DFT results

DFT-HSE06 run on rock salt ScSe, (001) biaxial strain, ε = +2% finished: computed bandgap = 0.00 eV
DFT-HSE06 run on VTi2W3 (space group P4/mmm) finished: computed bandgap = 0.00 eV
DSH run on Na2InSbI5Br (space group P1) finished: computed bandgap = 2.14 eV
DFT-r2SCAN run on ZnGaSnBi3 (space group C2) finished: computed bandgap = 0.00 eV
rVV10 run on Y2O2BrI (space group P4mm) finished: computed bandgap = 3.27 eV
M08-SO run on chalcopyrite CuAlS2 (space group I-42d), at 8 GPa finished: computed bandgap = 5.32 eV [lab value: CuAlS2 (chalcopyrite, I-42d) at ambient pressure: band gap 3.5 eV]
DFT-r2SCAN run on Li3P (space group Pm-3n) finished: computed bandgap = 1.55 eV
WC run on rhombohedral Al4C3 (space group R-3m), +1.12% [1-100]/[0001] shear strain finished: computed bandgap = 1.28 eV [lab value: unstrained Al4C3 (R-3m): band gap 2.0 eV (approximate value)]
HSE12s run on ZrS (space group P4/nmm), +0.8% biaxial strain in the (110) plane finished: computed bandgap = 0.00 eV [lab value: unstrained ZrS (NaCl type, Fm-3m): band gap 0 eV (a metal, no gap)]
DFT-r2SCAN run on InAl2P2N (space group P3m1) finished: computed bandgap = 0.36 eV
HSEsol run on Ta3W2Cu (space group P4/mmm) finished: computed bandgap = 0.00 eV
GW (G₀W₀@r2SCAN) run on Cu2TlAlSe2S2 (space group P1) finished: computed bandgap = 0.41 eV
LMBJ run on InAlPSb (space group Pmm2), -3% equibiaxial strain in (001), other strain components zero finished: computed bandgap = 0.83 eV
LC-ωPBE run on LuBiO2S (space group P3m1) finished: computed bandgap = 7.66 eV
DFT (LDA) run on ZrNbRuC (space group P63mc) finished: computed bandgap = 0.00 eV
DFT-HSE06 run on Cu2HgSnTe2Se2 (space group Fmm2) (remark: doubtful) finished: computed bandgap = 0.24 eV
DFT-HSE06 run on beta-Li3N finished: computed bandgap = 2.30 eV [lab value: Li3N (P6/mmm): band gap 2.2 eV (300 K)]
vdW-DF3-opt2 run on LaCu2GeSi (space group I4mm) finished: computed bandgap = 0.00 eV
DFT-r2SCAN run on BaPtF (space group R-3m) finished: computed bandgap = 0.55 eV
SCAN run on LiBaAs (space group P-6m2) finished: computed bandgap = 0.94 eV
GW (G₀W₀@r2SCAN) run on PNO (space group Cc) finished: computed bandgap = 7.85 eV
DFT-HSE06 run on ScInAl2O6 (space group P-3m1) finished: computed bandgap = 4.72 eV
DFT-HSE06 run on WO2Cl2 (space group Pmc2_1), -3% equibiaxial strain in (100), other strain components zero finished: computed bandgap = 2.53 eV [lab value: unstrained WO2Cl2 (Cc): band gap 2.8 eV (UV-vis diffuse reflectance)]
DFT-HSE06 run on Rb2CaThSe4 (space group P2/m) finished: computed bandgap = 2.80 eV